First-principles data

Formula; Symmetry; System; observed; Functional; Theoretical E_gap [eV]
CsLiSe; Cmcm, no. 63; -; -; HSE06; 2.79
Ti6MgS2; P-62m; -; -; rMS-RPBEl; 0.00
Magnéli phase Ti₉O₁₇; -; +1% (010) biaxial strain; -; HISS; 0.00
C₉H₅N; P-1, no. 2; -; -; non-SCC DFTB+LJ (tight binding); 3.94
LuAlB₂O₆; R-3, no. 148; +1.6% (0001) biaxial strain; -; HSE06; 7.63
CrIr₂Sn; Fm-3m, no. 225; -; -; vdW-DF-cx; 0.00
Sc5FePd4; P4/mmm; -; -; r2SCAN; 0.00
wurtzite-derived zinc silicon nitride; -; -; -; PBE0; 5.58
Ta₄As₅; I4/m, no. 87; -; -; SOGGA; 0.00
anatase (titania); -; -; band gap 3.2 eV (anatase); MS1; 2.58
SrBi₂O₆; P-31m, no. 162; -; optical gap 1.93 eV (diffuse reflectance); evGW0@PBEsol; 2.87
Hf₆CuGa₂; P-62m, no. 189; -; -; AM05; 0.00
AgNa₄Cl₅; Immm, no. 71; -; -; r2SCAN; 3.33
Ni₃In; P6₃/mmc, no. 194; +4.5% (0001) biaxial strain; unstrained Ni3In (P63/mmc): band gap 0 eV (a metal, no gap); HSE06; 0.00
MgPb₄S₅; R-3m, no. 166; -0.5% uniaxial deformation along [11-20]; -; HSE06; 0.72
Co₃Pd₂; R-3m, no. 166; non-spin-polarized; -; HSE06; 0.00
InAlN2; P-3m1; -; Al0.5In0.5N (alloy, wurtzite, P63mc): optical gap 2.56 eV (film, sputtered on sapphire, degenerate n-type 10^20-10^21 cm-3, Burstein-Moss shifted); HISS; 2.88
Ti3Sn2S3Se7; P3m1; on the lattice of Hf3Sn2S3Se7; -; r²SCAN+rVV10; 0.32
Ge₂H₁₂B₂N₂; P2₁/c, no. 14; -; -; LC-ωPBE; 10.39
lanthanum lutetium oxide; R-3c, no. 167; -; LaLuO3 (perovskite, Pnma): optical gap 5.6 eV; SCAN; 4.48
Zn4O3S; I-42m; -0.8% uniaxial strain along [110]; -; B3LYP; 2.64
C2H6Cd; P21/c; at 6 GPa; -; SCAN0; 5.74
Sn3Zn3SeTe5; P2/m; -; -; PBEsol; 0.00
Fe₂Ni₉Pb; P4/mmm, no. 123; in the Fe₂Ni₉Ge lattice; -; PBEsol; 0.00